Computed values

When chromium monocarbide in Fm-3m (+1.6% biaxial strain parallel to (110), zero out-of-plane strain) is calculated with PBEsol (remark: without LO-TO splitting), the highest Γ-point phonon frequency is 475 cm⁻¹.
When silicon dioxide in Ibam (ε_biax = -2.4% in the (010) plane) is calculated with PBEsol (remark: without LO-TO splitting), the highest Γ-point phonon frequency is 1210 cm⁻¹. As measured, unstrained SiO2 (rutile (stishovite), P42/mnm) has a highest zone-centre phonon of 967 cm⁻¹ (Raman scattering).
When β-selenium(IV) oxide (ε_biax = -1.6% in the (001) plane) is calculated with rVV10 (remark: without LO-TO splitting), the highest Γ-point phonon frequency is 853 cm⁻¹.
We ran rVV10 on Sn2TiSe4Te2 in C2/m (at 3 GPa) (remark: without LO-TO splitting) and found that its highest Γ-point phonon frequency is 242 cm⁻¹.
When V10InGa in C2/m is calculated with PET-OMAD-S (machine-learned potential) (remark: without LO-TO splitting), the highest Γ-point phonon frequency is 321 cm⁻¹.
When Ti3S3Se2Te in R3 (at a pressure of 2 GPa) is calculated with rVV10 (remark: without LO-TO splitting), the highest Γ-point phonon frequency is 348 cm⁻¹.
We ran PBEsol on FeGa2Te4 in P-42m (-1.2% [001] uniaxial strain) (remark: not the ground state; without LO-TO splitting) and found that its highest Γ-point phonon frequency is 231 cm⁻¹.
When LuMgNO in P4/mmm is calculated with r2SCAN (remark: without LO-TO splitting), the highest Γ-point phonon frequency is 536 cm⁻¹.
When AuPd2Zn in I4/mmm is calculated with PET-OMAD-S (machine-learned potential) (remark: without LO-TO splitting), the highest Γ-point phonon frequency is 199 cm⁻¹.
When CaMgZnAl in F-43m (at 6 GPa) is calculated with PBEsol (remark: without LO-TO splitting), the highest Γ-point phonon frequency is 296 cm⁻¹.
We ran PBEsol on RbKSeS in P3m1 (remark: without LO-TO splitting) and found that its highest Γ-point phonon frequency is 351 cm⁻¹.
We ran r2SCAN on MnCo2Al in Fm-3m (remark: without LO-TO splitting) and found that its highest Γ-point phonon frequency is 356 cm⁻¹.